- CaCu5-type LaCo5 (P6/mmm): CHGNet 0.3.0 (machine-learned potential) average volume per atom 14.5 Å^3/atom; vs experiment: volume 14.96 Å³/atom (diffraction)
- ilmenite-type MgSiO3, at 2.5 GPa: DFT-PBEsol average volume per atom 8.7 Å^3/atom; vs experiment: MgSiO3 (R-3) at ambient pressure: volume 8.75 Å³/atom (diffraction)
- K2SnO2 (Immm): AM05 average volume per atom 20.7 Å^3/atom
- Pr4Ni2GaGe4 (C2/m): DFT-PBE average volume per atom 21.7 Å^3/atom
- ordered Mg0.5Zn0.5GeO3 (R3), at 6 GPa: DFT (r2SCAN) average volume per atom 9.5 Å^3/atom
- ordered Na0.25Li0.75H2N (C2): DFT-PBE average volume per atom 9.3 Å^3/atom
- CaZn2P2 (P-3m1), +1% biaxial strain in the (0001) plane: DFT-PBEsol average volume per atom 18.8 Å^3/atom; vs experiment: unstrained CaZn2P2 (P-3m1): volume 19.31 Å³/atom (diffraction)
- ordered YNi4Ga0.5Al0.5 (Cmmm): PET-OMat-S (machine-learned potential) average volume per atom 14.1 Å^3/atom